Simulation summary

Within GGA-PBEsol, the (010) orthorhombic ordered Ta0.5Nb0.5N surface (space group Imm2, #44) (thickness t = 8.6 Å) (remark: doubtful: it includes the strain energy of another functional's geometry) is found to have a surface energy σ of 3.55 J m-2.
the (101) tetragonal Th2Cu surface (space group I4/mcm, #140) (thickness t = 11.1 Å) was studied in r2SCAN+D3(BJ), where its electron work function equals 3.15 eV.
Within PBE+D3(BJ), a (11-20)-cut slab of SrCd2Sb2 (roughly 9 angstroms thick) is found to have an E_vac − E_VBM of 3.91 eV.
Experiment gives AgGaS2 (I-42d) a band gap of 2.64 eV (optical absorption edge). Within HSE06@PBE, tetragonal AgGaS2 is found to have a theoretical bandgap energy of 2.03 eV.
Within SevenNet-l3i5+D3(BJ) (machine-learned potential), a neutral vacant S site (Va_S) (next to 3 Al and 1 Ga) in monoclinic GaAlS3 (space group C2/m, #12) (30-atom supercell, elemental reference states) is found to have a formation energy E_f of 2.86 eV.
Within GGA-PBE, orthorhombic ordered Hf0.25Ti0.75O2 (space group Amm2, #38) (remark: doubtful) is found to have an average electron effective mass of 1.55 mₑ.
In the lab, Nb3Ir (Pm-3n) shows a = 5.139 Å (A15). Nb3Ir (space group Pm-3n) was studied in r²SCAN, where its a-axis lattice constant equals 5.147 angstrom.
Within MACE-MPA-0 (machine-learned potential), a neutral Sc vacancy (site 2 of 3) in Sc3GaAlN5 (space group Cm) (30-atom cell, from the pure elements) is found to have a formation energy E_f of 7.07 eV.
the (0001) hexagonal Sr3GaN3 surface (space group P63/m, #176) (thickness t = 8.1 Å) was studied in GGA-PBEsol, where its mean nearest-neighbour (NN) spacing equals 2.189 angstrom, its slab thickness d between the centres of the outermost atoms equals 5.556 angstrom and its shortest interatomic distance equals 1.915 angstrom.
Within GGA-PBEsol, a (010)-cut slab of CdAs (~8 Å thick, outermost As replaced by Sb) is found to have an EA of 3.94 eV.
As measured, ZnS (F-43m) has a volume of 19.78 Å³/atom (diffraction). cubic ZnS was studied in GGA-PBE, where its average volume per atom equals 20.2 Å^3/atom.
A two-dimensional crystal of monoclinic ZnGeCl6 (space group C2, #5) (1L) was studied in r2SCAN+D3(BJ), where its EA equals 4.91 eV.
As measured, Fe (Im-3m) has a C44 of 116.5 GPa (single crystal, 298 K, adiabatic), an ordered moment of 2.22 μB (bcc, for Fe, polarised neutron diffraction), a Poisson's ratio of 0.29 (α, 298 K), a longitudinal speed of sound of 5.85 km/s (plate (bulk) velocity), a transverse speed of sound of 3.24 km/s (polycrystal, 295 K) and a Debye temperature of 464 K (α, calorimetric, low-temperature limit). Within GGA-PBEsol, bcc Fe is found to have an elastic tensor component C44 of 127.1 GPa, a largest single-site spin moment (m_max) of 2.090 Bohr magnetons, a νH of 0.299, a vL (polycrystal) of 6.516 km s⁻¹, a vt (polycrystal) of 3.489 km s⁻¹ and a Debye temperature from elastic constants of 524.5 K.
the (010) orthorhombic HfSiO4 surface (space group Cmmm, #65) (thickness t = 6.6 Å) was studied in r²SCAN, where its EA equals 4.91 eV.
orthorhombic ordered AlP0.2As0.8 (space group Imm2, #44) was studied in DFT-LDA, where its orientationally averaged electronic relative permittivity εr,∞ equals 9.363 and its direction-averaged n(0) equals 3.060.
tetragonal CaIn2O4 (space group I41/amd, #141) was studied in GGA-PBEsol, where its a-axis lattice constant equals 6.561 angstrom and its unit-cell parameter c equals 9.278 angstrom.
Experiment gives GaSe (P63mc) a band gap of 2.3 eV (film, 3 layers, 77 K, scanning tunnelling spectroscopy). A two-dimensional crystal of δ-GaSe (1L) was studied in GLLB-SC, where its theoretical smallest valence-to-conduction band gap at the same k-point equals 3.414 eV.
Within GGA-PBEsol, the (110) surface of AgNiCuAl (space group P4mm) (6.2 Å film) is found to have a mean nearest-neighbour (NN) spacing of 2.455 angstrom, a slab thickness d between the centres of the outermost atoms of 4.279 angstrom and a shortest interatomic distance of 2.296 angstrom.
A neutral As-on-In antisite (As_In) (site 2 of 4) in monoclinic In4GaAs4Sb (space group Cm, #8) (30-atom supercell, elemental reference states) was studied in MACE-MPA-0 (machine-learned potential), where its formation energy E_f equals 1.43 eV.
the (110) cubic AuPdZn2 surface (space group Fm-3m, #225) (thickness t = 6.6 Å) was studied in DFT-LDA (remark: doubtful: it includes the strain energy of another functional's geometry), where its surface energy σ equals 1.68 J m-2.
Within rev-vdW-DF2, a two-dimensional crystal of monoclinic WMoS2Te2 (space group Cm, #8) (2 ML) is found to have an EA of 4.04 eV.
A neutral vacant O site (Va_O) (site 2 of 3) in tetragonal MgTaNbO6 (space group P42nm, #102) (36-atom supercell) was studied in PW91 (remark: doubtful: the moment doesn't fit the electron count, so bands are partly filled on this k-mesh), where its cell spin magnetic moment equals 0.964 Bohr magnetons and its largest single-site spin moment (m_max) equals 0.345 Bohr magnetons.
Within HSE, the (001) cubic PtSnS surface (space group P213, #198) (thickness t = 12.2 Å) is found to have an E_vac − E_VBM of 4.76 eV.
Bi on the Si site (Bi_Si) (site 5 of 5) in monoclinic HfSi5N8 (space group Pm, #6) (sublattice concentration 1/15) was studied in GGA-PBE, where its cell spin magnetic moment equals 1 Bohr magnetons and its largest single-site spin moment (m_max) equals 0.177 Bohr magnetons.
Within GGA-PBE, SnHfSi2O8 (space group Imm2) is found to have a formation energy of -2.41 eV per atom.
Within GGA-PBE, the (110) Cu surface (thickness t = 6.3 Å) (remark: doubtful) is found to have a D(E) averaged from about 0.2 eV below to about 0.2 eV above EF of 0.277 states/eV per atom.
the (010) orthorhombic NaMnH4 surface (space group Cmmm, #65) (thickness t = 13.5 Å) was studied in GGA-PBE, where its net spin moment equals 0.48 μB per atom.
As substituting for Ge in GeSi3 (space group P3m1) (under -1.5% of biaxial strain in the (0001) plane, 1 in 9) was studied in PET-OMat-S (machine-learned potential), where its ΔE_sub equals 0.18 eV.
the (11-20) hexagonal LaCuOS surface (space group P-6m2, #187) (thickness t = 8.0 Å) was studied in HSE, where its E_vac − E_VBM equals 4.22 eV.
Within PET-OMat-S (machine-learned potential), tetragonal Cd2Al5 (space group I4/mmm, #139) is found to have a lowest zone-centre optic mode frequency (negative when imaginary) of 13.22 cm-1.
Within GGA-PBE, the (10-10) rhombohedral RuNi surface (space group R-3m, #166) (thickness t = 4.5 Å) is found to have a mean nearest-neighbour (NN) spacing of 2.469 angstrom, a slab thickness d between the centres of the outermost atoms of 3.503 angstrom and a shortest interatomic distance of 2.399 angstrom.
Within GGA-PBE, a (100)-cut slab of InGa2P2As (slab thickness of about 8 Å, surface indexed in the ordered cell) is found to have an a-axis lattice constant of 5.739 angstrom, a lattice parameter b of 12.18 angstrom, a mean nearest-neighbour (NN) spacing of 2.416 angstrom and a vertical distance between the top and bottom atoms of 6.804 angstrom.